Computed values

Calculations on 4H-germanium with DFT-r2SCAN yield a volume of 23 Å³/atom. Experimentally, Ge (Fd-3m) has a volume of 22.64 Å³/atom (298 K, diffraction). With DFT-r2SCAN, we obtain for a neutral O interstitial in SnSiO4 (Pc) (24-atom cell) (remark: doubtful) a theoretical widest gap near the Fermi level of 2.702 eV and a theoretical gap between filled and empty levels of 2.702 eV.